First-principles data

L21 HfNi2Ga, keeping the TiNi2Ga lattice
functional: WC
net spin moment: 0.00 μB/atom

Bi3FeO (Pm-3m)
functional: DFT (LDA)
remark: not the ground state; doubtful
net spin moment: 0.47 μB/atom

CoPt2Pd2 (I4mm), keeping the CoPt2Ni2 lattice
functional: rev-vdW-DF2
net spin moment: 0.46 μB/atom

Mn3Al2Sn (P-3m1)
functional: DFT-PBEsol
net spin moment: 0.75 μB/atom

MnPtF6 (R-3), uniaxial [11-20] strain of +2%
functional: HISS
net spin moment: 0.00 μB/atom

Mn3Pt (Pm-3m), +1% biaxial strain in the (110) plane
functional: AM05
net spin moment: 0.41 μB/atom

MnRhPtZn (F-43m)
functional: WC
net spin moment: 1.05 μB/atom

half-Heusler ErPtBi, (001) plane strained biaxially by +1%
functional: DFT (r2SCAN)
net spin moment: 0.97 μB/atom

VZr2Se3S3 (P1)
functional: DFT (LDA)
net spin moment: 0.11 μB/atom

MnGaGe (P4/nmm), -2.4% uniaxial strain along [100]
functional: r2SCAN+rVV10
net spin moment: 0.92 μB/atom
observed: unstrained MnGaGe (P4/nmm): saturation moment per atom 0.5533 μB (4.2 K, saturation magnetization)

BaCuF4 (P4/mbm)
functional: MVS
net spin moment: 0.17 μB/atom

MnAgZnIn (P4mm), uniaxial [110] strain of -0.75%
functional: hybrid DFT (HSE06)
remark: doubtful: it relaxed to a cell whose proportions differ from the given one's by over 8%
net spin moment: 0.98 μB/atom